Computed values

At the LDA (VWN) level, hcp Nb (P6_3/mmc) (remark: doubtful: it includes the strain energy of another functional's geometry) shows an energy relative to bcc of 322.3 meV per atom. According to PBEsol, Sn4Ge2S3Te3 (Pm) has a lattice parameter a of 7.190 Å, a b of 4.159 Å, a c-axis length of 10.41 Å, a density ρ of 5.863 g cm⁻³, a mean nearest-neighbour (NN) spacing of 2.792 Å and a lattice parameter β (conventional cell) of 90.12 deg. According to LDA, BaSr4SnS6 (C2/m) has a volume per atom of 26.4 A^3/atom. At the HSE06 level, LaRu3Ni2 (P6/mmm) shows a calculated bandgap energy of 0.00 eV. At the HSE06 level, HfPdAu (I4mm) shows a lowest zone-center optical phonon frequency (negative if imaginary) of 121.1 cm-1. At the mBJ level, CTe2 (Pnma) shows a m_h* (harmonic average over directions) of 0.687 m_0. According to r2SCAN, NbRu2Cu (P4/mmm) has a volume per atom of 14.0 A^3/atom. According to PBEsol, K2LaNb5O15 (P4/mbm) ((001) in-plane biaxial strain of -3.6%) has a calculated E_g^dir of 2.179 eV. At the r2SCAN level, Co2Pt (P-3m1) ((0001) in-plane biaxial strain of +2%) shows a mean density of states in a window of roughly ±0.2 eV centred on E_F of 0.756 states/eV per atom, an avg. Fermi velocity v_F of 4.201 10⁵ m/s, a spin polarization ratio near the Fermi energy of -60.36 % and a max. atomic spin moment m_s of 2.088 Bohr magnetons. According to PBEsol, Hf2V3Rh (R-3m) ((0001) in-plane biaxial strain of -0.5%) has a mean density of states in a window of roughly ±0.2 eV centred on E_F of 0.720 states/eV per atom, an E_strain of 0.583 meV per atom and a mean in-plane stress σ_∥ (positive = tensile) of -1.161 GPa. At the r2SCAN+rVV10 level, IrAg7 (Fm-3m) (P = 12 GPa) shows a mean density of states in a window of roughly ±0.2 eV centred on E_F of 0.366 states/eV per atom. At the LDA level, Ni2MoGe2Si4 (C222) shows a mean density of states in a window of roughly ±0.2 eV centred on E_F of 0.553 states/eV per atom. At the evGW0@r2SCAN level, AuNCO (Pm) shows a calculated bandgap energy of 1.42 eV. At the HSE06 level, Ni2AlB2 (Cmmm) (remark: doubtful: it includes the strain energy of another functional's geometry) shows a formation enthalpy of -0.27 eV per atom. At the SevenNet-l3i5 (machine-learned potential) level, Ti3NbN2 (Imma) shows a volume per atom of 12.7 A^3/atom. At the PBEsol level, rock-salt HfN (Fm-3m) shows a volume per atom of 11.3 A^3/atom. As measured, HfN (Fm-3m) has a volume of 11.53 Å³/atom (diffraction). At the PET-MAD-S 1.6 (machine-learned potential) level, Hf5Sb (Cmmm) (P = 0.5 GPa) shows a volume per atom of 21.4 A^3/atom. According to HSE06, ilmenite-type CaSnO3 (remark: doubtful) has a m_h* (harmonic average over directions) of 2.174 m_0. According to HSE06, Pt5Au (P4/mmm) has a formation enthalpy of 0.01 eV per atom. According to TPSS, wolframite-type MgMoO4 has a volume per atom of 11.1 A^3/atom. As measured, MgMoO4 (C2/m) has a volume of 13.23 Å³/atom (293 K, diffraction). At the PBEsol level, MoCo2Al (Fm-3m) shows a lowest zone-center optical phonon frequency (negative if imaginary) of 196.1 cm-1. At the r2SCAN+rVV10 level, GeBiSbTe4 (Cm) (-3.6% equibiaxial strain in (100), other strain components zero) shows an E_strain of 26.52 meV per atom and a mean in-plane stress σ_∥ (positive = tensile) of -3.800 GPa. At the PBEsol level, WMoC (Pca2_1) (+1.6% [001] uniaxial strain, lateral dimensions fixed) shows a mean density of states in a window of roughly ±0.4 eV centred on E_F of 0.525 states/eV per atom, an E_strain of 4.728 meV per atom and a stress along the uniaxial loading direction (positive for tension) of 8.443 GPa. According to PET-MAD-S 1.6 (machine-learned potential), Ta11Mo (Immm) has a compression modulus of 143 GPa. At the PBEsol level, MgMnAu2 (Fm-3m) shows a calculated bandgap energy of 0.00 eV. At the HSE06 level, ordered Ba0.5Sr0.5ZrO3 (R3m) (P = 15 GPa) (remark: doubtful: the cell's symmetry or starting geometry may have kept it from a lower structure) shows a calculated E_g^dir of 5.001 eV. According to PBEsol, ordered Cd0.125Hg0.375Mg0.5S0.25Se0.75 (Cm) (uniaxial strain ∥ [010]: +1%) has an E_strain of 0.324 meV per atom and a stress along the uniaxial loading direction (positive for tension) of 0.412 GPa. At the r2SCAN+rVV10 level, IrTeBr (P3m1) shows a compression modulus of 35 GPa. At the SevenNet-l3i5 (machine-learned potential) level, HfSi3C2Ge2 (P-4m2) shows a c11 of 180.5 GPa, a c12 of 62.39 GPa, a c13 of 106.5 GPa, a c33 of 249.3 GPa and a c44 of -146.5 GPa. At the PBEsol level, TaNiCo2 (P4/mmm) shows a net magnetic moment μ of 0.19 μB per atom. At the AK13 level, orthorhombic MgSiN2 shows a threshold energy for strong absorption (10 per micrometer) of 6.794 eV, a power reflection coefficient at 589 nm of 10.06 %, a refractive index at 589 nm of 1.929, a k at 589 nm of 0.000, a refractive index at 193 nm of 2.487 and a k at 193 nm of 0.049. At the vdW-DF-cx level, YOBr (P4/nmm) (remark: doubtful: it relaxed to a cell whose proportions differ from the given one's by over 8%) shows an effective mass of electrons of 0.71 m_0.